Bi2HgSe4 (C2/m) by r2SCAN+rVV10 => average volume per atom 28 Å^3/atom
Cs2KCoF6 (Fm-3m) by DFT (r2SCAN) => average volume per atom 17 Å^3/atom
Li3AgMn2S4 (I-4, No. 82) by BEEF-vdW => average volume per atom 19 Å^3/atom
scheelite-type KIO4 by DFT (r2SCAN) => average volume per atom 17 Å^3/atom [experiment: volume 17.49 Å³/atom (diffraction)]
BaSr2WO6 (R3, No. 146) by DFT (r2SCAN) => average volume per atom 15 Å^3/atom
fluorite-type ErH2 by DFT (PBE) => average volume per atom 11 Å^3/atom [experiment: volume 11.20 Å³/atom (diffraction)]
Cs2NdBiO5 (Imma) by DFT (r2SCAN) => average volume per atom 22 Å^3/atom
Cs2C7N10 (P1, No. 1) by r2SCAN+rVV10 => average volume per atom 15 Å^3/atom
SrMn4O8 (I4/m, No. 87) by r2SCAN+U => average volume per atom 11 Å^3/atom
Mg2MnCu3 (R-3m, No. 166) by DFT (r2SCAN) => average volume per atom 15 Å^3/atom
MnCo4P (P4/nmm, No. 129) by DFT (r2SCAN) => average volume per atom 11 Å^3/atom
CaMgIn (Pnma) by DFT (PBE) => average volume per atom 28 Å^3/atom